* Br [I4/mmm]: r2SCAN+rVV10 volume 28.1 Å³/atom; vs measured: Br (Cmce): volume 32.25 Å³/atom (80 K, diffraction)
* Sn2HfSe5S [Cm]: r2SCAN+D3(BJ) density 6.066 g/cm³, mean distance to the nearest neighbour 2.650 Å, lattice constant a 14.18 Å, lattice constant b 3.765 Å, lattice constant c 8.938 Å, β of the conventional cell 104.8 °
* Ca2Fe2Pb2C [C2/m]: PET-OMat-S (machine-learned potential) bulk modulus 49 GPa
* MgPt2Ni [P4/mmm], spin polarization neglected: HSEsol computed band gap 0.00 eV
* Ti5Ga2N3 [R-3m], at 6 GPa: mBEEF density of states within about 0.2 eV of the Fermi level 0.485 states/eV per atom
* InB3AsPSb2 [I212121]: MACE-MPA-0 (machine-learned potential) bulk modulus 93 GPa
* Cu4Ca2SiGeS8 [Amm2]: GGA-PBEsol volume 19.6 Å³/atom
* CdHfNbC [P2/m]: HSE06 hybrid DFT (remark: without LO-TO splitting) top optical phonon 662 cm-1
* BaPdPt2O6 [Cmmm], in the SrPdPt2O6 lattice: GGA-PBEsol (remark: doubtful: two programs disagree under PBEsol) Poisson's ratio (Hill average) 0.417, longitudinal speed of sound in a polycrystal 5.362 km/s
* LaBaO2Br [I4mm]: revTPSS hole mass (harmonic mean over directions) 2.992 m_e
* Al4N3P [R3m]: MS0 volume 12.5 Å³/atom
* Sr6In2O [Fm-3m]: MACE-MPA-0 (machine-learned potential) volume 34.0 Å³/atom
* TaWMo2Co12 [P-6m2], +2% biaxial strain in the (0001) plane, other dimensions held: MACE-MPA-0 (machine-learned potential) energy relative to the unstrained cell 15.95 meV/atom, mean in-plane stress, positive in tension 10.33 GPa
* Ba2IrO4 [I4/mmm]: HSE06 hybrid DFT volume 15.1 Å³/atom
* PtV2SnS8 [P2/m]: BEEF-vdW (remark: doubtful: it relaxed to a cell whose proportions differ from the given one's by over 8%) net moment 0.15 μB/atom
* CdTiN2 [I-42d]: GGA-PBEsol (remark: without LO-TO splitting) top optical phonon 783 cm-1
* Sr2RuZrO6 [P4/mmm]: GGA-PBEsol volume 13.1 Å³/atom
* RuCo8 [I4/mmm]: MACE-MPA-0 (machine-learned potential) lowest optical phonon at the zone centre (negative if imaginary) 137.7 cm⁻¹
* Ba3SiS4O [R3m], at 1.5 gigapascals: HSE06 hybrid DFT computed smallest direct gap 3.872 eV
* Cs2BaIrO4 [I-4m2]: r2SCAN meta-GGA (remark: not the ground state) largest spin moment on one atom 1.675 μB
* Ti6NbAl5 [P2/m], at 4 GPa: r2SCAN meta-GGA density of states within about 0.4 eV of the Fermi level 0.744 states/eV per atom
* Au6Si [R-3]: HISS computed band gap 0.00 eV
* LuNiC2 [P4/nmm]: HSE06 hybrid DFT volume 10.9 Å³/atom
* orthorhombic SrCuO2, at 15 gigapascals: r2SCAN meta-GGA lattice constant a 3.307 Å, lattice constant b 15.94 Å, lattice constant c 3.827 Å, density 6.029 g/cm³, mean distance to the nearest neighbour 2.002 Å, shortest distance from Cu to its first shell of neighbours 1.863 Å; vs measured: SrCuO2 (Cmcm): a = 3.58, b = 16.33, c = 3.92 Å (on the paper's own axes); SrCuO2 (Cmcm) at ambient pressure: density 5.32 g/cm³ (single crystal, X-ray density)